Computed values

compound, space group, theory, result, expt.
C21H30AuF6Sb, R3, r2SCAN+rVV10, dE_g/dP -105 meV/GPa; computed ∂Eg/∂(ln V) 1.49 eV; computed rate of change of the minimum vertical gap with the natural logarithm of volume 1.45 eV; bulk modulus of elasticity 14.2 GPa, -
CoGa(BO3)2, R-3, r2SCAN+U, dE_g/dP 17.5 meV/GPa; computed ∂Eg/∂(ln V) -3.86 eV; computed rate of change of the minimum vertical gap with the natural logarithm of volume -3.77 eV; bulk modulus of elasticity 220 GPa, -
layered alpha-lithium aluminate, -, r²SCAN, dE_g/dP 70.5 meV/GPa; computed ∂Eg/∂(ln V) -10.6 eV; computed rate of change of the minimum vertical gap with the natural logarithm of volume -11.0 eV; bulk modulus of elasticity 150 GPa, -
Cs2TeSe4, C2/m, r2SCAN+rVV10, dE_g/dP -11.6 meV/GPa; computed ∂Eg/∂(ln V) 0.20 eV; computed rate of change of the minimum vertical gap with the natural logarithm of volume -0.25 eV; bulk modulus of elasticity 17.4 GPa, -
LiBeN, P21/c, r²SCAN, dE_g/dP -9.2 meV/GPa; computed ∂Eg/∂(ln V) 0.83 eV; computed rate of change of the minimum vertical gap with the natural logarithm of volume 0.79 eV; bulk modulus of elasticity 90.0 GPa, -
Zn9Mn3(PO4)8, P-1, r2SCAN+U, dE_g/dP 16.4 meV/GPa; computed ∂Eg/∂(ln V) -1.19 eV; logarithmic derivative of the magnetic moment with respect to volume 0.01; bulk modulus of elasticity 72.3 GPa, -
Ca2Fe2As2N, C2/m, r²SCAN, dE_g/dP -25.5 meV/GPa; computed ∂Eg/∂(ln V) 1.77 eV; computed rate of change of the minimum vertical gap with the natural logarithm of volume 2.01 eV; logarithmic derivative of the magnetic moment with respect to volume 0.49; bulk modulus of elasticity 69.2 GPa, -
calcium dialuminate, Pmn21, r²SCAN, dE_g/dP 82.9 meV/GPa; computed ∂Eg/∂(ln V) -3.46 eV; computed rate of change of the minimum vertical gap with the natural logarithm of volume -3.42 eV; bulk modulus of elasticity 41.7 GPa, "CaAl4O7 (C2/c): bulk modulus 123 GPa (single crystal, high-pressure synchrotron single-crystal X-ray diffraction)"